Calculated properties

Within r²SCAN, CSi2Ge2 [Cm] is found to have a ρ of 4.231 g/cm³, a mean NN distance of 2.057 angstrom, a cell length a of 12.07 angstrom, a unit-cell parameter b of 3.603 angstrom, a c of 8.845 angstrom and an interaxial angle β in the conventional cell of 119.4 °. Experimentally, BaCO3 (witherite, Pnma) at ambient pressure has a density of 4.3 g/cm³. Within r²SCAN, monoclinic barium carbonate (at p = 8 GPa) is found to have a ρ of 5.425 g/cm³, a mean NN distance of 1.570 angstrom, a minimum first-shell coordination distance d_min of C of 1.282 angstrom, a maximum first-shell bond length around carbon of 1.287 angstrom and a volumetric change of -23.02 %. Ag4Cu [Immm] was studied in r²SCAN, where its ρ equals 10.16 g/cm³, its mean NN distance equals 2.779 angstrom, its cell length a equals 2.885 angstrom, its unit-cell parameter b equals 3.878 angstrom, its c equals 14.46 angstrom and its average distance from the Cu site to its 12 nearest neighbors equals 2.805 angstrom. Within r²SCAN, GaAl2As3 [Pmn21] is found to have a ρ of 4.222 g/cm³, a mean NN distance of 2.455 angstrom, a cell length a of 4.015 angstrom, a unit-cell parameter b of 12.04 angstrom, a c of 5.668 angstrom and an average distance from the As site to its 4 nearest neighbors of 2.457 angstrom. Mg3Ag2In [P4/mmm] was studied in r²SCAN, where its ρ equals 5.726 g/cm³, its mean NN distance equals 2.903 angstrom, its cell length a equals 3.311 angstrom, its c equals 10.68 angstrom and its average distance from the Ag site to its 14 nearest neighbors equals 3.081 angstrom. In the lab, SnTiO3 (R-3) shows a = 5.075 Å (powder X-ray diffraction). Within r²SCAN, ilmenite-type SnTiO3 [R-3] is found to have a ρ of 4.428 g/cm³, a mean NN distance of 1.959 angstrom, a cell length a of 5.075 angstrom, a c of 21.64 angstrom and an average distance from the Sn site to its 6 nearest neighbors of 2.795 angstrom. Within rVV10, Sn2ScSbS5 [R3m] is found to have a ρ of 4.115 g/cm³, a mean NN distance of 2.650 angstrom, a cell length a of 3.877 angstrom, a c of 52.49 angstrom and an average distance from the Sc site to its 6 nearest neighbors of 2.644 angstrom. Ca3PBr3 [Pm-3m] (uniaxial [001] strain of -1%) was studied in r²SCAN, where its ρ equals 3.242 g/cm³, its mean NN distance equals 2.908 angstrom, its minimum first-shell coordination distance d_min of Ca equals 2.903 angstrom, its maximum first-shell bond length around calcium equals 2.936 angstrom and its average transverse strain equals 0.125 %. ordered Ga0.2In0.8As0.6Sb0.4 [R3m] was studied in r²SCAN, where its ρ equals 5.539 g/cm³, its mean NN distance equals 2.628 angstrom, its cell length a equals 4.388 angstrom, its c equals 53.79 angstrom and its average distance from the In site to its 4 nearest neighbors equals 2.706 angstrom. ordered Fe2Al0.5Ga0.5B2 [C2/m] was studied in r²SCAN, where its ρ equals 6.637 g/cm³, its mean NN distance equals 1.997 angstrom, its cell length a equals 5.797 angstrom, its c equals 5.653 angstrom, its interaxial angle β in the conventional cell equals 104.9 ° and its mean nearest-neighbour (NN) distance of aluminum for a coordination number of 2 equals 2.245 angstrom. Within r²SCAN, KAlSe2 [R-3m] is found to have a ρ of 3.904 g/cm³, a mean NN distance of 2.765 angstrom, a cell length a of 3.818 angstrom, a c of 22.64 angstrom and an average distance from the K site to its 6 nearest neighbors of 3.252 angstrom. Within HSE06+D3, Pb2MgI6 [P-31m] is found to have a ρ of 5.312 g/cm³, a mean NN distance of 3.010 angstrom, a cell length a of 7.784 angstrom, a c of 7.151 angstrom and an average distance from the Mg site to its 6 nearest neighbors of 2.948 angstrom. Cd5HgS5Se [P3m1] was studied in r²SCAN, where its ρ equals 5.320 g/cm³, its mean NN distance equals 2.560 angstrom, its cell length a equals 4.197 angstrom, its c equals 20.50 angstrom and its average distance from the Hg site to its 4 nearest neighbors equals 2.619 angstrom. Within r²SCAN, Ga2NP [P3m1] is found to have a ρ of 4.920 g/cm³, a mean NN distance of 2.081 angstrom, a cell length a of 3.524 angstrom, a c of 11.58 angstrom and a d_avg (Ga site to first-shell neighbours) of 2.150 angstrom. Within r²SCAN, Hf3Co2In3 [P-62m] is found to have a ρ of 11.30 g/cm³, a mean NN distance of 2.746 angstrom, a cell length a of 7.222 angstrom, a c of 3.245 angstrom and an average distance from the Hf site to its 12 nearest neighbors of 2.970 angstrom. Within r²SCAN, SbGa2Al3As6 [P3m1] is found to have a ρ of 4.471 g/cm³, a mean NN distance of 2.479 angstrom, a cell length a of 4.022 angstrom, a c of 20.99 angstrom and an average distance from the Sb site to its 4 nearest neighbors of 2.819 angstrom.